- Li3Al2 [R-3m]: PBEsol crystal density 1.565 g/cc, mean NN distance 2.714 angstrom, lattice parameter a 4.429 angstrom, unit-cell parameter c 14.02 angstrom, average distance from the Al site to its 14 nearest neighbors 2.917 angstrom; vs lab value: a = 4.482, c = 14.18 Å (powder X-ray diffraction)
- BeTaSi [P6$_{3}$/mmc]: PBEsol crystal density 9.577 g/cc, mean NN distance 2.297 angstrom, lattice parameter a 3.655 angstrom, unit-cell parameter c 6.535 angstrom, average distance from the Ta site to its 12 nearest neighbors 2.669 angstrom
- KLaO$_{2}$ [R$\bar{3}$m]: PBEsol crystal density 4.788 g/cc, mean NN distance 2.543 angstrom, lattice parameter a 3.690 angstrom, unit-cell parameter c 18.53 angstrom, average distance from the O site to its 6 nearest neighbors 2.647 angstrom; vs lab value: density = 4.68 g/cm³ (α-NaFeO2 type, powder, directly measured, not X-ray density), a = 3.7, c = 18.71 Å (diffraction)
- AlP$_{2}$ [P6/mmm]: r²SCAN crystal density 3.187 g/cc, mean NN distance 2.515 angstrom, lattice parameter a 4.065 angstrom, unit-cell parameter c 3.238 angstrom, average distance from the P site to its 3 nearest neighbors 2.347 angstrom
- RhCu [P3m1]: PBEsol crystal density 10.94 g/cc, mean NN distance 2.561 angstrom, lattice parameter a 2.632 angstrom, unit-cell parameter c 8.425 angstrom, average distance from the Rh site to its 12 nearest neighbors 2.633 angstrom
- δ-tungsten mononitride: PBEsol crystal density 16.33 g/cc, mean NN distance 2.182 angstrom, lattice parameter a 2.841 angstrom, unit-cell parameter c 2.878 angstrom, average distance from the N site to its 6 nearest neighbors 2.182 angstrom; vs lab value: density = 15.94 g/cm³ (hexagonal), a = 2.893, c = 2.826 Å (simple hexagonal, 298 K)
- hcp Zn [P63/mmc]: PBEsol crystal density 7.751 g/cc, mean NN distance 2.642 angstrom, lattice parameter a 2.642 angstrom, unit-cell parameter c 4.634 angstrom, average distance from the Zn site to its 12 nearest neighbors 2.708 angstrom; vs lab value: density = 7.13 g/cm³ (distorted hcp), a = 2.67, c = 4.95 Å (hcp, 298 K)
- cubic trilithium antimonide, uniaxially strained by -1.6% along [110]: PBEsol crystal density 3.504 g/cc, mean NN distance 2.791 angstrom, minimum first-shell distance around Sb 2.790 angstrom, d$_{max}$ from Sb to its first coordination shell 2.810 angstrom, mean transverse strain ε$_{trans}$ 0.322 %; vs lab value: unstrained Li3Sb (β, Fm-3m): density = 3.29 g/cm³
- BAl$_{2}$As$_{3}$ [P3m1]: PBEsol crystal density 4.042 g/cc, mean NN distance 2.267 angstrom, lattice parameter a 3.801 angstrom, unit-cell parameter c 9.507 angstrom, average distance from the B site to its 4 nearest neighbors 2.233 angstrom
- Y$_{3}$ZrB$_{8}$ [P6/mmm]: PBEsol crystal density 5.416 g/cc, mean NN distance 2.114 angstrom, lattice parameter a 6.499 angstrom, unit-cell parameter c 3.726 angstrom, avg. distance from Y to its 12 NNs 2.655 angstrom, avg. distance from Zr to its 12 NNs 2.612 angstrom
- wurtzite aluminium arsenide [P6$_{3}$mc]: PBEsol crystal density 3.695 g/cc, mean NN distance 2.457 angstrom, lattice parameter a 4.007 angstrom, unit-cell parameter c 6.587 angstrom, average distance from the As site to its 4 nearest neighbors 2.459 angstrom; vs lab value: AlAs (cubic, F-43m): density = 3.76 g/cm³ (300 K)
- K$_{4}$ZnAs$_{2}$ [R$\bar{3}$m]: PBEsol crystal density 2.473 g/cc, mean NN distance 2.896 angstrom, lattice parameter a 5.688 angstrom, unit-cell parameter c 26.72 angstrom, average nearest-neighbor distance for arsenic atoms 2.291 angstrom; vs lab value: a = 5.753, c = 26.866 Å (293 K, diffraction structure refinement)
- TaW3 [P4/mmm]: PBEsol crystal density 18.90 g/cc, mean NN distance 2.746 angstrom, lattice parameter a 3.178 angstrom, unit-cell parameter c 6.370 angstrom, average distance from the W site to its first coordination shell 2.893 angstrom
- TiCuAl2 [P4/mmm]: PBEsol crystal density 4.806 g/cc, mean NN distance 2.704 angstrom, lattice parameter a 3.912 angstrom, unit-cell parameter c 3.733 angstrom, average distance from the Cu site to its 12 nearest neighbors 2.725 angstrom
- Co$_{2}$HfSi$_{2}$ [I4/mmm]: PBEsol crystal density 9.035 g/cc, mean NN distance 2.342 angstrom, lattice parameter a 3.689 angstrom, unit-cell parameter c 9.524 angstrom, average distance from the Hf site to its 16 nearest neighbors 2.932 angstrom
- Ni$_{2}$ZrSi$_{2}$ [I4/mmm]: PBEsol crystal density 6.551 g/cc, mean NN distance 2.374 angstrom, lattice parameter a 3.733 angstrom, unit-cell parameter c 9.635 angstrom, average distance from the Ni site to its 4 nearest neighbors 2.247 angstrom; vs lab value: a = 3.75, c = 9.68 Å (diffraction)